We ran r2SCAN meta-GGA on ordered In0.5Ga0.5Se [No. 23] (+0.75% equibiaxial strain in (001)) and found that its maximum first-shell Ga–neighbour separation r_max is 3.473 angstrom and its strain component in the direction normal to (001) is -0.588 %.
We ran r2SCAN meta-GGA on Si8Ge3C3Sn2 [No. 156] (+1% uniaxial strain parallel to [0001]) and found that its cell volume per atom is 18.6 A^3/atom.
We ran r2SCAN meta-GGA on B3P2As [No. 36] (remark: doubtful) and found that its conduction-band effective mass is 0.34 mₑ.
When IrCo3Si4 [No. 146] is calculated with DFT (PBE), the cell volume per atom is 11.6 A^3/atom.
We ran DFT (PBEsol) on ZrSi5Ge6 [No. 156] and found that its cell volume per atom is 22.4 A^3/atom.
When Sc5In2N7 [No. 139] (biaxially strained by +2% in the (110) plane, cell otherwise fixed) is calculated with r2SCAN meta-GGA, the computed lowest direct bandgap is 0.679 eV.
We ran revTPSS on NbNiAl2 [I-4m2] (+2% uniaxial strain along [100], other dimensions held) and found that its D(E) averaged from about 0.2 eV below to about 0.2 eV above EF is 0.857 states/eV per atom, its average Fermi velocity is 2.886 10⁵ m/s, its energy difference ΔE with respect to the unstrained lattice is 3.289 meV atom⁻¹ and its longitudinal stress in uniaxial tension (+) or compression (−) is 3.731 GPa.
We ran DFT (PBEsol) on dicalcium germanate [No. 14] (lattice fixed to that of Ca2SiO4) and found that its ⟨dNN⟩ is 1.895 angstrom and its mean bond length between the Ge site and its 4 nearest neighbours is 1.754 angstrom.
We ran HSEsol on Al12As9SbP2 [No. 6] (+2.4% equibiaxial strain in (010)) and found that its computed lowest direct bandgap is 1.742 eV.
When MnFe2Ni9 [No. 65] is calculated with PET-OMat-S (machine-learned potential), the GH is 93.77 GPa, the Young's modulus E in the Hill approximation is 238.2 GPa, the Poisson's ratio νH in the Hill approximation is 0.270, the polycrystalline longitudinal elastic wave velocity vl is 5.866 km s⁻¹, the polycrystalline shear wave velocity is 3.291 km s⁻¹ and the elastic-constant Debye temperature TD is 488.7 K.
When ordered GeS0.5Se1.5 [No. 5] (-0.8% uniaxial strain parallel to [001]) is calculated with HSE06@PBE, the computed band gap is 2.59 eV.
We ran DFT (PBEsol) on PbSnC2 [No. 115] (remark: doubtful) and found that its GH is 72.01 GPa, its Young's modulus E in the Hill approximation is 179.2 GPa, its single-crystal elastic constant C11 is 228.8 GPa, its single-crystal elastic constant C12 is 38.28 GPa, its single-crystal elastic constant C13 is 84.84 GPa and its single-crystal elastic constant C33 is 179.3 GPa.
When TiCrAlC [No. 186] is calculated with DFT (PBE), the E_f is -0.48 eV atom⁻¹.
We ran SevenNet-0 (machine-learned potential) on TiNbCo2 [No. 25] and found that its lowest optical phonon frequency at Γ (imaginary shown as negative) is 33.23 cm-1.
We ran MACE-MPA-0 (machine-learned potential) on InGaAl2Se6 [R3] and found that its GH is 21.69 GPa, its Young's modulus E in the Hill approximation is 58.39 GPa, its single-crystal elastic constant C11 is 102.4 GPa, its single-crystal elastic constant C12 is 57.22 GPa, its single-crystal elastic constant C13 is 37.74 GPa and its single-crystal elastic constant C33 is 101.1 GPa.
When CuZn (Pm-3m) is measured, the volume is 12.77 Å³/atom (diffraction). When β-brass (CuZn) [Pm-3m] is calculated with PW91, the cell volume per atom is 13.0 A^3/atom.
We ran SevenNet-l3i5 (machine-learned potential) on ordered GaP0.75As0.25 [No. 115] (-1.6% equibiaxial strain in (001)) and found that its cell volume per atom is 21.1 A^3/atom.
We ran DFT (PBE) on Ga3PAsSb [No. 44] and found that its lowest optical phonon frequency at Γ (imaginary shown as negative) is 56.18 cm-1.
We ran DFT (PBEsol) on VCo2Ge [No. 225] and found that its cell length a is 5.691 angstrom, its crystal density is 8.702 g/cm3, its ⟨dNN⟩ is 2.464 angstrom, its minimum first-shell distance around Ge is 2.464 angstrom and its maximum first-shell Ge–neighbour separation r_max is 2.464 angstrom.
When HfVN2 [No. 187] is calculated with SCAN, the D(E) averaged from about 0.2 eV below to about 0.2 eV above EF is 0.402 states/eV per atom.
When ordered In0.75Ga0.25P0.75As0.25 [No. 160] (+2% equibiaxial strain in (0001)) is calculated with DFT (PBEsol), the strain component in the direction normal to (0001) is -1.121 %.
We ran PET-MAD-S 1.6 (machine-learned potential) on bismuth sesquioxide [No. 43] (+2% equibiaxial strain in (010)) and found that its energy difference ΔE with respect to the unstrained lattice is 2.740 meV atom⁻¹ and its ⟨σ∥⟩ (tension positive) is 1.271 GPa.
In experiments on MoC (γ, WC type, P-6m2) at ambient pressure, a = 2.9, c = 2.82 Å (phase in sintered diamond-Mo composite, X-ray diffraction). In experiments on MoC (γ, hexagonal, P-6m2) at ambient pressure, the density is 8.65 g/cm³. We ran DFT (PBE) on WC-type molybdenum monocarbide (under 12 GPa) and found that its cell length a is 2.882 angstrom, its cell length c is 2.803 angstrom, its crystal density is 8.888 g/cm3, its ⟨dNN⟩ is 2.176 angstrom, its minimum first-shell distance around Mo is 2.176 angstrom and its maximum first-shell Mo–neighbour separation r_max is 2.176 angstrom.
When PtPd2NiSi4 [No. 6] is calculated with r2SCAN meta-GGA (remark: doubtful: it includes the strain energy of another functional's geometry), the E_f is -0.54 eV atom⁻¹.
When LiAg7 [No. 225] (+1.5% shear, axes [001] and [110]) is calculated with GFN1-xTB (tight binding), the energy difference ΔE with respect to the unstrained lattice is 0.302 meV atom⁻¹ and the shearing stress (τ) is 0.398 GPa.
We ran rev-vdW-DF2 on Ge2SbScTe5 [No. 156] (+1% uniaxial strain parallel to [1-100]) and found that its mean strain normal to the load axis is -0.277 %.
We ran DFT (PBEsol) on MgZnSe2 [Cm] and found that its cell volume per atom is 24.2 A^3/atom.
We ran DFT (PBEsol) on HfGeSi2O8 [No. 156] and found that its E_f is -2.65 eV atom⁻¹.
When Li5CoMn2O8 [No. 5] is calculated with PBE+U, the net spin moment is 0.38 μ_B/atom.
We ran DFT (PBE) on ordered Sc0.8Ga0.2N [No. 12] and found that its cell volume per atom is 11.2 A^3/atom.
When Mg4N [No. 221] is calculated with PET-OMat-S (machine-learned potential) (remark: without LO-TO splitting), the highest-frequency Γ mode without LO–TO splitting is 392 cm-1.
When Sr3VMnO8 [R3m] (+2% biaxial strain in the (0001) plane) is calculated with LDA+U, the hole effective mass (harmonic mean over directions) is 3.415 mₑ and the max. atomic spin moment ms is 1.894 μ_B.